With the study of doping limits (r2SCAN, against HSE06's band edges), we obtain for TiAlLiO4 (space group Imma) an n-type Fermi-level limit below EC of 0.40 eV and a p-type doping limit above the VBM of 2.46 eV.

Calculations on AlNiEr (space group P-62m) with DFT-r2SCAN yield a volume per atom of 17.5 Å³/atom.

With r2SCAN+rVV10, we obtain for the GaCaP (011) surface (space group Pnma) a vacuum work function of 2.74 eV.

Calculations on orthorhombic HfSrO3 (space group Pnma) with DFT-HSE06 yield a computed lowest direct bandgap of 5.86 eV and a computed band gap in the presence of spin-orbit coupling of 5.76 eV. In experiments on HfSrO3 (Pnma), the band gap is 6.1 eV (film, spectroscopic ellipsometry).

Calculations on Ba2ZnSb2 (space group Ibam) with r2SCAN+rVV10 yield a bulk modulus of 37 GPa.

Calculations on AlFe7 (space group P4/mmm) with DFT-r2SCAN yield a net spin moment of 2.22 Bohr magnetons per atom.

Calculations on the Pt2ScLaGe2 (0001) surface (space group P-3m1) with DFT-r2SCAN yield a surface energy σ of 1.38 J/m2.

Calculations on PbTl2S2 (space group R-3m) with r2SCAN+rVV10 yield a calculated density of 7.94 g/cm³, an energy above the convex hull of competing phases of 1 meV/atom and a cohesive energy (E_coh) of 3.29 eV atom⁻¹.

With TASK, we obtain for Ga2InN3 (space group Cmc21) an excess of the minimum direct energy gap over Eg (DFT, TASK functional) of 0.00 eV.

With DFT-r2SCAN, we obtain for the Ga3Lu5 (0001) surface (space group P63/mcm) a vacuum work function of 3.11 eV.

Calculations on TiVMoTe4 (space group Cm) with DFT-r2SCAN yield an E_f of -0.54 eV atom⁻¹.

Calculations on a neutral Ga vacancy in Au2InGa (space group P21/m) with r2SCAN+rVV10 yield a total magnetic moment change ΔM upon vacancy formation of 0.00 μB.

Calculations on Ir4Mn (space group I4/m) with DFT-r2SCAN yield a stabilization energy of the lowest collinear or noncollinear state relative to the ferromagnet of 109 meV per magnetic atom.

Calculations on As_Ge in Ca2Ge7O16 (space group P-4b2) with the study of a defect (r2SCAN, against HSE06's band edges, with one trapped carrier's self-interaction removed) yield a formation energy of the defect with the Fermi level at mid-gap, under growth conditions that favour it of 0.02 eV.

With DFT-r2SCAN, we obtain for Ga6Zr5Sc5 (space group Amm2) a volume per atom of 20.8 Å³/atom.

With DFT-r2SCAN, we obtain for Nb8SrO14 (space group Pbam) a volume per atom of 12.3 Å³/atom. In experiments on Nb8SrO14 (Pbam), the volume is 12.34 Å³/atom (diffraction).